DFT results

With DFT-r2SCAN, we obtain for hexagonal LaTeF (P6_3/mmc) a formation energy of -3.06 eV/atom. Calculations on orthorhombic YLuInF7 (Amm2) with r²SCAN+rVV10 yield an electron effective mass of 0.98 m_e. Calculations on tetragonal NbCu2Ag (P4/mmm) with WC yield a formation energy of 0.12 eV/atom. With DFT-PBEsol, we obtain for tetragonal Ba4AsBiO (I4mm) a bulk modulus of 36 GPa. Calculations on tetragonal CaZn3Te4 (P-4m2) with DD-r²SCANH yield a calculated band gap of 2.49 eV. Calculations on trigonal Rh2Al3 (P-3m1) (at the lattice parameters of Pt2Al3) with DFT-r2SCAN yield a calculated band gap of 0.00 eV. Calculations on EuGe2-type BaSi2 (+2.4% [0001] uniaxial strain, lateral dimensions fixed) with rSCAN yield a density of states within about 0.2 eV of the Fermi level of 0.255 states/eV per atom and a mean Fermi velocity of 5.632 10⁵ m/s. Calculations on Be2PN3 (Cmc21) (at 10 GPa) with r²SCAN+D4 (remark: without LO-TO splitting) yield a highest zone-center phonon of 1074 cm-1. With DFT (LDA), we obtain for TaTi3C2N2 (P4/mmm) a calculated band gap of 0.00 eV. Calculations on triclinic CaAg2SiSeS3 (P1) with DFT-r2SCAN yield a volume of 22.2 Å³/atom. With DFT-HSE06, we obtain for TiSe (P63/mmc) (-1% uniaxial strain along [0001]) a volume of 16.6 Å³/atom. As measured, unstrained TiSe (P63/mmc) has a volume of 17.06 Å³/atom (diffraction). With DFT-PBEsol, we obtain for IrRh2Zn (I4/mmm) an elastic constant C13 of 212.2 GPa, an elastic constant C33 of 391.9 GPa, an elastic constant C44 of 157.9 GPa, a Drude plasma energy (mean over directions) of 4.779 eV, a Drude plasma energy (in the basal plane) of 5.166 eV and a Drude plasma energy (along c) of 3.892 eV. With DFT-PBEsol, we obtain for monoclinic Ca3Fe2CuO6 (C2/m) a magnetic moment of 0.47 μB/atom. Calculations on Y2Co2RhSn (C2/m) with DFT-PBEsol yield a formation energy of -0.45 eV/atom. Calculations on LiScNiSn (F-43m) with mBEEF yield a hole mass (harmonic mean over directions) of 0.334 m_e. Calculations on cubic TiIr4Pt (F-43m) with DFT-PBEsol yield a lowest optical phonon at the zone centre (negative if imaginary) of -107.4 cm⁻¹. Calculations on La2ZnCd3 (P-6m2) with DFT-r2SCAN yield a density of 7.297 g/cm³, a mean distance to the nearest neighbour of 3.042 Å, a lattice constant a of 4.988 Å, a lattice constant c of 7.186 Å, a mean distance from Cd to its 3 nearest neighbours of 2.880 Å and a mean distance from Zn to its 3 nearest neighbours of 2.880 Å. With DFT (LDA), we obtain for monoclinic SnBr2 (C2/m) (under 8 GPa pressure) a volume of 24.4 Å³/atom. Calculations on tetragonal CdIn2S4 (I-4) with HSE06@PBE yield a calculated band gap of 2.41 eV. In the lab, CdIn2S4 (thiospinel, Fd-3m) shows a band gap of 2.3 eV (powder, UV-vis/NIR diffuse reflectance). With PET-OMAD-S (machine-learned potential), we obtain for cubic Nb6IrRh (Pm-3) a transverse speed of sound in a polycrystal of 2.728 km/s and an elastic Debye temperature of 355.8 K. With DFT-PBEsol, we obtain for tetragonal CaNiZnAl2 (I4mm) a lowest optical phonon at the zone centre (negative if imaginary) of 125.5 cm⁻¹. With DFT (LDA), we obtain for orthorhombic AgC2N3 (Pnma) (uniaxial [001] strain of -2%) a calculated band gap of 3.52 eV. Calculations on orthorhombic Cu2SiSe3 (Imm2) with DFT (LDA) yield a volume of 20.0 Å³/atom. With DFT-PBEsol, we obtain for orthorhombic Cd3SSe2 (Cmc2_1) a formation energy of -0.59 eV/atom.